First-principles data

sulvanite Cu3VS4 by hybrid DFT (HSE06) => bandgap calculated with the HSE06 hybrid functional 2.03 eV; vs experiment: band gap 1.3 eV (infrared absorption edge)
NaAg2Sb (Cmcm) by hybrid DFT (HSE06) => bandgap calculated with the HSE06 hybrid functional 0.00 eV
TlSnIF2 (Cm) by hybrid DFT (HSE06) => bandgap calculated with the HSE06 hybrid functional 3.15 eV
SbSI (#12) by hybrid DFT (HSE06) => bandgap calculated with the HSE06 hybrid functional 1.96 eV; vs experiment: SbSI (phase not stated): optical gap 1.79 eV (indirect forbidden gap, powdered single crystals, Kubelka-Munk fit, diffuse reflectance)
LiScAu2Sb2 (#115) by hybrid DFT (HSE06) => bandgap calculated with the HSE06 hybrid functional 0.00 eV